Computed values

compound; space group; system; method; result; measured
TiGe2; #139; -; r2SCAN meta-GGA; cell volume per atom 16 Å^3/atom; TiGe2 (Fddd): volume = 15.97 Å³/atom (diffraction)
Y2Pd2O5; P42/m; on the lattice of Y2Co2O5; HSE06 hybrid DFT; calculated energy gap 3.3 eV; -